Computed values

triclinic SrBaCdPbTe4 (P-1, triclinic); r2SCAN+rVV10 (remark: doubtful: it includes the strain energy of another functional's geometry); energy of formation -1.17 eV per atom
monoclinic Sc9Ni3PtAu5 (Cm, monoclinic), small pair separation; r2SCAN meta-GGA (remark: doubtful: the cells may differ in a second way, such as a distortion that only some of them made, so their differences needn't come from the stated change); density of states within about 0.4 eV of the Fermi level 0.646 states/eV per atom; interaction energy of the pair (negative for attraction) 0.062 eV
orthorhombic TcF2Cl2 (Cmmm, orthorhombic), neutral chlorine vacancy defect, 30 atoms/cell; HSE06 hybrid DFT; density of states within about 0.4 eV of the Fermi level 0.347 states/eV per atom
monoclinic ZrO2 (P21/c), (110) surface, 3.6 Å film; MACE-MPA-0 (machine-learned potential); surface energy 0.94 J/m² [lab value: ZrO2 (monoclinic, P21/c): mean surface energy = 3.4 J/m² (surface enthalpy, anhydrous surface, averaged over facets, calorimetry on nanoparticles)]
orthorhombic GeSi13 (Imm2, orthorhombic), neutral silicon vacancy defect (site 6 of 7), 70-atom supercell, Ge-rich conditions; HSE06 hybrid DFT (remark: doubtful: it includes the strain energy of another functional's geometry); defect formation energy 3.88 eV
tetragonal AgCu2TiS4 (I-42m, tetragonal), sulfur-site selenium, 1 in every 16 substituted; optPBE-vdW (remark: doubtful: it includes the strain energy of another functional's geometry); substitution energy 0.45 eV
tetragonal TlS (I4/mcm); r2SCAN meta-GGA; volume 26.7 Å³ per atom [lab value: volume = 25.76 Å³/atom (diffraction)]
Mg4Pt2InAl (P-6m2), (11-20) surface, 6.7 Å film; HSE06 hybrid DFT (remark: doubtful: it includes the strain energy of another functional's geometry); surface energy 1.10 J/m²
PtNiCuAl (Pmmm), Fe substituting for Ni, 1 in 8; SevenNet-0 (machine-learned potential); substitution energy 0.63 eV
orthorhombic BaBi5 (Immm, orthorhombic); r2SCAN+SOC (remark: doubtful: it includes the strain energy of another functional's geometry); energy of formation -0.33 eV per atom
Nb2Rh3Ni3 (Pmmm), neutral Ni-on-Rh antisite (site 1 of 3), 32-atom cell, from the pure elements; r2SCAN+rVV10; defect formation energy 0.54 eV
monoclinic Hf4NbC2N3 (Cm, monoclinic), carbon-site chlorine (site 1 of 2), 1 in every 6 substituted; r2SCAN meta-GGA; density of states within about 0.4 eV of the Fermi level 0.311 states/eV per atom
cubic TaWCr4 (F-43m, cubic); DFT (PBEsol); density of states within about 0.4 eV of the Fermi level 1.247 states/eV per atom
omega-phase Ti, substitutional bismuth (11-fold site), 1 in every 36 substituted; DFT (PBEsol); substitution energy 0.24 eV
orthorhombic CsAuTe (Pmma, orthorhombic); GW (G0W0@r2SCAN); calculated widest gap near the Fermi level 2.075 eV; calculated gap between filled and empty levels 2.075 eV
ferroelectric LiNbO3 (R3c), Pt substituting for Li, 1 in 14; HSE06 hybrid DFT (remark: doubtful); calculated widest gap near the Fermi level 1.492 eV [lab value: undoped LiNbO3 (R3c): optical gap = 3.85 eV (single crystal, congruent composition, absorption edge at 322 nm)]
Sr2PtZn3Ga4 (P-4m2), neutral Pt-on-Zn antisite (5-fold site), 30-atom cell, from the pure elements; PET-OMat-S (machine-learned potential); defect formation energy -1.40 eV
tetragonal Hf2In4Ga (100) (P4/mbm, tetragonal), 5.0-Å-thick slab; r2SCAN meta-GGA; surface energy 1.19 J/m²
SrNi2V2O8 (R-3), F substituting for O (4-fold site), 1 in 32; r2SCAN+rVV10; net spin moment of the cell 1 μB; largest spin moment on one atom 1.618 μB
hexagonal UReB3 (P63/mmc, hexagonal), uranium-site zirconium, 1 in every 12 substituted; optB88-vdW; density of states within about 0.4 eV of the Fermi level 0.711 states/eV per atom
Zr2VSe6, Br substituting for Se in a sheet, 1 in 24; DFT (PBEsol); lattice constant a 6.250 Å; height between the outermost atoms 3.230 Å; mean distance from the doped site to its 3 nearest neighbours 2.776 Å; change in area per atom 0.673 %
Ba2SrAg3O6 (C2/m); MACE-MPA-0 (machine-learned potential); volume 16.9 Å³ per atom
hexagonal La12PdAuIn4 (P-62m, hexagonal); HSE06 hybrid DFT; energy of formation -0.49 eV per atom
triclinic ordered Ga0.25Al0.75N (P-1, triclinic), neutral aluminum vacancy defect (site 2 of 3), 32 atoms/cell; SCAN; calculated widest gap near the Fermi level 2.766 eV; calculated gap between filled and empty levels 0.000 eV [lab value: Ga0.25Al0.75N (alloy, wurtzite, P63mc): band gap = 5.25 eV (film, 300 K, deep-UV photoluminescence)]
monoclinic CrPO5 (Cc, monoclinic); r2SCAN+rVV10; largest spin moment on one atom 0.846 μB
monoclinic Pb3SnS4 (010) (C2/m, monoclinic), 4.1-Å-thick slab; HSE03; calculated smallest direct gap 2.151 eV
monoclinic CsRbAg2HfSe4 (P2, monoclinic), neutral silver vacancy defect (site 2 of 2), vs. pure elements, 36 atoms/cell; HSE06 hybrid DFT (remark: doubtful: it includes the strain energy of another functional's geometry); defect formation energy 1.86 eV
Sr5CaZn6 (C2/m), Hf substituting for Sr (site 3 of 3), 1 in 15; r2SCAN meta-GGA (remark: doubtful); substitution energy 0.55 eV
tetragonal NiCuIn4 (101) (P4/mmm, tetragonal), 3.6-Å-thick slab; HSE06 hybrid DFT (remark: doubtful: it includes the strain energy of another functional's geometry); surface energy 0.77 J/m²
IrRhZn4Si2 (P-6m2), (11-20) surface, 8.1 Å film; r2SCAN meta-GGA; density of states within about 0.2 eV of the Fermi level 0.281 states/eV per atom
rhombohedral Ba3MgLa3Se8 (R-3m, rhombohedral), neutral lanthanum antisite on the barium site, vs. pure elements, 30 atoms/cell; DFT (PBEsol); defect formation energy 0.23 eV
trigonal SrRhO6At (P312, trigonal), neutral interstitial hydrogen atom, 27 atoms/cell; AM05+SOC; calculated widest gap near the Fermi level 0.298 eV; calculated gap between filled and empty levels 0.075 eV